According to r2SCAN meta-GGA, thortveitite-type manganese pyrophosphate (space group #12) (remark: not the ground state) has a theoretical bandgap of 2.8 eV.
In experiments on Mo0.5W0.5Se2 (monolayer, P63/mmc), the optical gap is 1.65 eV (monolayer, 12 K, photoluminescence). At the DFT-LDA level, WMoSe4 (space group P-6m2) shows a theoretical max. energy gap near EF of 0.724 eV and a theoretical E_gap (HOMO-LUMO) of 0.724 eV.
At the DFT (PBE) level, the (11-20) surface of InBAs2 (space group P3m1) (3.8 Å film) shows an ionization potential (IP) of 5.0 eV.
At the DFT (PBE) level, a neutral Ti vacancy in Hf3TiN4 (space group Pm-3m) (32-atom cell, from the pure elements) shows a formation energy E_f of 1.7 eV.
According to SevenNet-l3i5 (machine-learned potential), the (112̄0) HfN₂W surface (space group #187) (4.4 Å thick layer) has a surface energy σ of 1.4 J/m².
According to PET-MAD-S 1.6 (machine-learned potential), a Pd-for-Au substitution (Pd(Au)) (next to 2 Ag and 10 Au) in AgAu₇ (space group #225) (1/28 substitution) has a substitution energy E_sub of -0.3 eV.
At the DFT-LDA level, AuBiO₃ (space group #40) shows a conduction-band effective mass of 1.12 m₀.
At the r2SCAN meta-GGA level, a S-for-Se substitution (S(Se)) in Hg₄SeTe₃ (space group #215) (1/4 substitution) shows a substitution energy E_sub of 0.2 eV.
At the DFT (PBEsol) level, the (100) Al₂InP₃ surface (space group #44) (5.9 Å thick layer) shows a surface energy σ of 0.9 J/m².
At the r2SCAN meta-GGA level, a Ge-for-Si substitution (Ge(Si)) in cubic trivanadium silicide (1/8 substitution) shows a substitution energy E_sub of 0.5 eV.
At the DFT-LDA level, N₅Nb₃PTa₃ (space group #5) shows an average volume per atom of 11 Å3/atom.
According to DFT (PBE), Ge₂SeSnTe₂ (space group #156) (remark: doubtful) has a directionally averaged hole effective mass (harmonic mean) of 0.196 m₀.